## trigonal Sr3SSe2 (space group P-3m1)
HISS results
calculated lowest direct band-gap energy E_dir: 4.113 eV
hole conductivity effective mass (directional harmonic mean): 0.512 mₑ
isotropic shear modulus μ (Hill approximation): 31.99 GPa
E_VRH: 78.58 GPa
elastic constant C11: 88.36 GPa
elastic constant C12: 24.76 GPa

## monoclinic potassium thallium tantalum oxide (KTl2TaO4) (space group Cm)
DFT-r2SCAN results
remark: without LO-TO splitting
highest phonon wavenumber at q = 0 (without LO–TO splitting): 847 1/cm

## W3Rh5 (space group Amm2), at 3 GPa
DFT-r2SCAN results
remark: without LO-TO splitting
highest phonon wavenumber at q = 0 (without LO–TO splitting): 252 1/cm

## monoclinic ordered Rb0.75K0.25I2 (space group Cm)
DFT-r2SCAN results
lowest zone-center optical phonon frequency (negative if imaginary): 15.14 1/cm
⟨ε_∞⟩: 4.542
n_avg (long-wavelength limit, mean over directions): 2.131

## orthorhombic intermetallic TiNb2Mo3 (space group Amm2)
DFT-HSE06 results
mean density of states in a window of roughly ±0.2 eV centred on E_F: 0.801 states/eV per atom

## monoclinic yttrium scandium indium selenide (YSc2In3Se6) (space group C2/m)
r²SCAN+rVV10 results
volume per atom: 26.0 Å3/atom

## pyrite-type MgSe2
PET-OMat-S (machine-learned potential) results
volume per atom: 23.1 Å3/atom

## Ir5Ni (space group P4/mmm), -1% biaxial strain in the (110) plane
vdW-DF results
mean density of states in a window of roughly ±0.2 eV centred on E_F: 1.163 states/eV per atom
strain energy per atom: 4.381 meV/atom
average in-plane stress (tensile positive): -5.071 GPa

## monoclinic In2SiGeO7 (space group P2_1)
AM05 results
m_e*: 0.30 mₑ

## tetragonal intermetallic TiIr (space group P4/mmm)
r²SCAN+SOC results
volume per atom: 14.9 Å3/atom
experiment: volume 14.74 Å³/atom (diffraction)

## cubic intermetallic LiYAuAl (space group F-43m)
DFT-PBEsol results
lowest zone-center optical phonon frequency (negative if imaginary): 142.4 1/cm
Δn (n_e − n_o): 0.000

## trigonal BeBaAsH (space group P3m1)
DFT-PBEsol results
highest Gamma-point phonon wavenumber of the calculated cell: 1477 1/cm

## monoclinic magnesium hafnium fluoride (MgHfF6) (space group C2/m), on the lattice of MgTiF6
DFT-PBEsol results
calculated band gap: 7.68 eV

## trigonal rubidium hexachloroplumbate (space group P-3m1)
DFT-r2SCAN results
formation enthalpy: -1.55 eV per atom
experiment: Rb2PbCl6 (Fm-3m): formation enthalpy -1293 kJ/mol (single crystal, 298 K)

## cubic ordered Nb3Te0.5Se0.5 (space group Pm-3)
DFT-HSE06 results
calculated band gap: 0.00 eV

## tetragonal Al3P2As (space group I-4m2), +0.5% biaxial strain in the (001) plane
DFT-r2SCAN results
volume per atom: 21.4 Å3/atom

## rhombohedral sodium lead tin chloride (Na2PbSnCl6) (space group R3), -1% uniaxial strain along [0001]
r²SCAN+D3(BJ) results
calculated lowest direct band-gap energy E_dir: 3.877 eV

## Y3RuAu2 (space group P4/mmm)
DFT-r2SCAN results
electrical resistivity at 300 K: 17.7 μΩ cm

## tetragonal intermetallic Mg3PdZn2 (space group P4/mmm)
vdW-DF3-opt2 results
calculated band gap: 0.00 eV

## orthorhombic dicobalt nitride (space group Pnnm)
PET-OMAD-S (machine-learned potential) results
lowest zone-center optical phonon frequency (negative if imaginary): 121.5 1/cm

## rhombohedral sodium ruthenium fluoride (NaRuF6) (space group R-3), +0.5% biaxial strain in the (0001) plane
PET-OMat-S (machine-learned potential) results
remark: doubtful: it relaxed to a cell whose proportions differ from the given one's by over 8%
volume per atom: 17.2 Å3/atom

## orthorhombic cadmium silicon phosphide (space group Pna2_1), on the lattice of ZnSiP2
DFT-r2SCAN results
remark: without LO-TO splitting
highest phonon wavenumber at q = 0 (without LO–TO splitting): 576 1/cm

## trigonal Pt3SeS3Te2 (space group P3m1), -1.2% biaxial strain in the (0001) plane
rVV10 results
mean density of states in a window of roughly ±0.2 eV centred on E_F: 0.369 states/eV per atom
strain energy per atom: 2.879 meV/atom
average in-plane stress (tensile positive): -1.807 GPa

## tetragonal intermetallic WPt4 (space group I4/m)
HSE03 results
mean density of states in a window of roughly ±0.4 eV centred on E_F: 0.645 states/eV per atom